Calculated properties

DFT (PBEsol) run on Ca₂LaBiO₆ (space group R3̄) finished: elastic constant C33 = 152.8 GPa, elastic constant C44 = 55.59 GPa, Poisson's ratio ν_H in the Hill approximation = 0.285, longitudinal acoustic velocity (polycrystalline average) = 5.705 km s⁻¹, isotropic aggregate V_S = 3.127 km s⁻¹, Debye temperature derived from elastic moduli = 418.5 K
DFT (PBEsol) run on Ag2ZnO2 (space group Ibam) finished: shear modulus (VRH average) = 12.71 GPa, modulus of elasticity (Hill average) = 34.92 GPa, Poisson's ratio ν_H in the Hill approximation = 0.373, longitudinal acoustic velocity (polycrystalline average) = 3.226 km s⁻¹, isotropic aggregate V_S = 1.451 km s⁻¹
DFT (PBEsol) run on ZrAuIn (space group F-43m) finished: calculated band-gap energy = 0.5 eV
DFT (r2SCAN) run on InHf₂Ti (space group P4/mmm) finished: frequency of the lowest Γ-point optical mode (negative values denote imaginary frequencies) = 80.10 cm-1
SCAN+rVV10 run on AlB2-type ZrB₂ finished: volume per atom = 10 Å³/atom; vs experiment: volume = 10.18 Å³/atom (diffraction)
hybrid DFT (HSE06) run on WCoIr (space group Imm2) (remark: doubtful: it relaxed to a cell whose proportions differ from the given one's by over 8%) finished: density of states N(E) averaged over approximately E_F ± 0.2 eV = 0.476 states/eV per atom, spin polarisation near the Fermi level = -10.23 %, maximum spin magnetic moment on a single atom = 1.952 μ_B
BEEF-vdW run on YNiRh (space group P6̄m2), on the lattice of YNiCu finished: magnetic moment per atom = 0.0 μB/atom
GW (G0W0@r2SCAN) run on Ba₂Ca₂SiGeO₈ (space group Pm) finished: calculated direct band gap = 6.305 eV
r2SCAN+SOC run on Mn₂W (space group C2/m) finished: calculated band-gap energy = 0.0 eV
DFT (r2SCAN) run on LaScCu2O2Te2 (space group P4mm) finished: effective mass of electrons = 0.87 m_e
r2SCAN+SOC run on MgSnSe2 (space group R-3m), at 2 GPa finished: volume per atom = 23 Å³/atom
RPA@r2SCAN run on Sn2SiC3 (space group Imm2) finished: formation energy from the elements = 0.4 eV atom⁻¹